DFT results

With r²SCAN, we obtain for Rh2O3 (space group Pbcn) a highest value of the Brillouin figure n⁷p²/(ρv) of 1017 10⁻⁹ m² s/kg, a pressure coefficient of the mean refractive index of -6.95 10⁻³ per GPa, a max. stress optical coefficient (SOC) of 24.63 per TPa and a largest longitudinal-mode acousto-optic figure of merit of 43.28 10⁻¹⁵ s³/kg.

Calculations on half-Heusler LuPdBi (space group F-43m, No. 216) with r²SCAN yield a spectrally averaged (400–700 nm) volume-normalised absorption of a small nanosphere in water of 9.2 μm² per μm³.

Calculations on MgPt2Ga (space group P4/mmm, No. 123) with r²SCAN yield a formation enthalpy of -0.77 eV per atom.

Calculations on Ra2AuHg (space group Fm-3m, No. 225) with GGA-PBEsol yield an electron-phonon-coupling-weighted log-average phonon energy of 5.2 meV, a London penetration depth λ_L in the clean limit of 50 nm, a coherence length ξ of the defect-free superconductor of 277 nm, a relative spread of the superconducting gap Δ_k across the Fermi surface of 30 % and a λ × mean-squared phonon energy of 25 meV².

With r²SCAN, we obtain for TaMoSe2S2 (space group P-6m2, No. 187) a volumetric mass density of 6.57 g cm⁻³, an energy above the convex hull of competing phases of 0 meV per atom, a cohesive energy of 5.06 eV per atom and an electronic DOS g(E_F) of 0.44 per eV per atom.

Calculations on PtGeS (space group Pca21, No. 29) with r²SCAN yield a m_p* (large electron polaron) of 0.250 mₑ, a large-polaron mass m_pol (holes) of 0.429 mₑ, a Fröhlich coupling constant for electrons of 0.16, a Fröhlich polaron binding energy for electrons of 4.8 meV, a hole Fröhlich coupling constant α of 0.22 and a large hole polaron binding energy of 6.6 meV.

With r2SCAN+D4, we obtain for ScCl3 (space group R-3, No. 148) an average volume per atom of 26.1 Å^3/atom. In the lab, it shows a volume of 26.11 Å³/atom (293 K, diffraction).

Calculations on TlLuF6 (space group R-3, No. 148) with HSE yield a calculated bandgap of 5.79 eV.

With r²SCAN, we obtain for BaPb2IF5 (space group P4/nmm, No. 129) a volumetric mass density of 7.02 g cm⁻³, an energy above the convex hull of competing phases of -34 meV per atom and a cohesive energy of 4.32 eV per atom.

Calculations on Ag2InS2Cl (space group Cmc21, No. 36) with a switching path (energies and Berry phases in r2SCAN+rVV10) yield an ideal switching field of 33.4 MV/cm.

With r²SCAN, we obtain for Sc2RhIr (space group Fm-3m) a room-temperature resistivity of 4.5 uOhm cm.

Calculations on CdSn3P8 (space group R-3, No. 148) with GGA-PBEsol yield a formation enthalpy of 0.00 eV per atom.

Calculations on KLi2BN2 (space group I4/mmm, No. 139) with PBEsol, harmonic yield a lowest Γ-point optical phonon frequency (PBEsol, negative if imaginary) of 95 1/cm, a PBEsol wavenumber of the highest mode at q = 0 with no LO-TO correction of 1681 1/cm, a min ω_ph(q) over cell-doubling q (PBEsol, < 0 if imaginary) of 76 1/cm, a GGA-PBEsol frequency of the leading phonon instability (negative, 0 if absent) of 0 1/cm, a highest phonon frequency calculated with PBEsol of 1771 1/cm and a PBEsol mean phonon frequency ⟨ω⟩ of 435 1/cm.

Calculations on NaAuTe (space group P63/mmc, No. 194) (temperature: 600) with PET-OMAD, anharmonic (SCPH), on a structure that the potential relaxed and DFT didn't yield a lowest static phonon frequency in the supercell at 600 K (SCPH, machine-learned potential) of 15 1/cm, a static ω of the softest cell-doubling phonon (T = 600 K, SCPH, ML potential) of 15 1/cm, a static SCPH frequency of the lowest zone-center optical mode at 600 K using an MLIP of 23 1/cm, a SCPH anharmonicity score at 600 K computed with a machine-learned interatomic potential of 0.50, a MLIP-based SCPH volume V at T = 600 K of 27.53 Å^3/atom and a SCPH phonon free energy at 600 K using a machine learning interatomic potential of -260.2 meV per atom.

With isotropic Eliashberg theory in PBEsol, we obtain for HfSiTe (space group P4/nmm, No. 129) an isotropic Eliashberg T_c of 0.0 K.

With DD-r2SCANH with spin-orbit coupling, we obtain for LiYS2 (space group P3m1, No. 156) a calculated bandgap of 4.31 eV.

With HSE, we obtain for Cu2Ga2Se3S (space group Fmm2, No. 42) a calculated E_g (direct) of 1.10 eV, a volumetric mass density of 5.23 g cm⁻³ and an energy above the convex hull of competing phases of 17 meV per atom. As measured, CuGaS0.5Se1.5 (alloy, I-42d) has an optical gap of 1.67 eV (absorption).

Calculations on NaNO (space group P-1, No. 2) with HSE yield a calculated bandgap of 3.84 eV.

Calculations on LiMg3GaO5 (space group Cm) with a calculation of effective masses (r2SCAN on HSE06's structure, without spin-orbit coupling) yield a mean hole effective mass m_h* of 2.72 mₑ, an electron DOS mass of 0.40 mₑ, a m*_e along the lightest axis of 0.39 mₑ, a largest principal value of the conduction-band effective mass tensor of 0.43 mₑ, an energy of the next band above the CBM at the same k-point, relative to the CBM of 4.88 eV and a DOS effective mass m_d* for holes of 14.48 mₑ.

With r2SCAN, from the optical spectrum, we obtain for K4B3N3 (space group P321, No. 150) a Drude plasma energy ħω_p of 3.35 eV.

Calculations on KNbB2O6 (space group Pmn21, No. 31) with r²SCAN yield a total magnetic moment per atom of 0.00 μB per atom.

With r²SCAN, we obtain for Lu2Ge2O7 (space group C2/m, No. 12) an average volume per atom of 13.6 Å^3/atom. In the lab, Lu2Ge2O7 (P41212) shows a volume of 12.57 Å³/atom (diffraction).

Calculations on Th3Tc3Ga8 (space group Immm, No. 71) with r²SCAN yield a volumetric mass density of 9.73 g cm⁻³, an energy above the convex hull of competing phases of 95 meV per atom, a cohesive energy of 4.71 eV per atom and an electronic DOS g(E_F) of 0.50 per eV per atom.

With DFT-LDA, we obtain for HgPb2 (space group I4/mmm, No. 139) an average volume per atom of 26.5 Å^3/atom.

With GGA-PBE, we obtain for ScReB2 (space group Pnma) a min. plasma freq. over all directions of 1.05 eV, a largest principal plasma frequency of 1.52 eV, a square root of the Fermi-surface average of v_F² of 2.57 10⁵ m/s, a ρ × λ of 78.2 10⁻¹⁶ Ω m², a ρ_0λ along the optimal transport axis of 64.5 10⁻¹⁶ Ω m² and a product of bulk resistivity and mean free path along the least favourable axis of 105.4 10⁻¹⁶ Ω m².

Calculations on ZrPdBi (space group F-43m) with r²SCAN yield a total magnetic moment per atom of 0.00 μB per atom.

With r²SCAN, we obtain for NaPd2H2 (space group I4/mmm, No. 139) a volumetric mass density of 7.22 g cm⁻³, a cohesive energy of 2.95 eV per atom and an electronic DOS g(E_F) of 0.173 per eV per atom.

Calculations on PbIBr (space group P21/m, No. 11) with r2SCAN+rVV10 yield a formation enthalpy of -0.87 eV per atom.

Calculations on AlI2Br (space group C2/m, No. 12) with r2SCAN+rVV10 yield a V_zz(I) of 53.22 10²¹ V/m², a field-gradient asymmetry (V_xx − V_yy)/V_zz at the I nucleus of 0.03 and a ¹²⁷I NQR frequency ν_2 (±3/2 ↔ ±5/2) of 265.5 MHz.

Calculations on Tl2SrF4 (space group I4/mmm) with HSE yield a formation enthalpy of -2.75 eV per atom.

With r²SCAN, we obtain for NbSiO3(PO4) (space group P21) an ε_∞ of 2.89, a lowest optical phonon frequency at Γ of 75 1/cm and a highest phonon frequency at Γ with the non-analytical term correction of 1279 1/cm.

Calculations on CdGeN2 (space group P41212) with G0W0 from r2SCAN yield a lowest direct QP gap from one-shot GW starting from r2SCAN of 2.15 eV and an E_g,dir − E_g (G0W0 on r2SCAN) of 0.00 eV.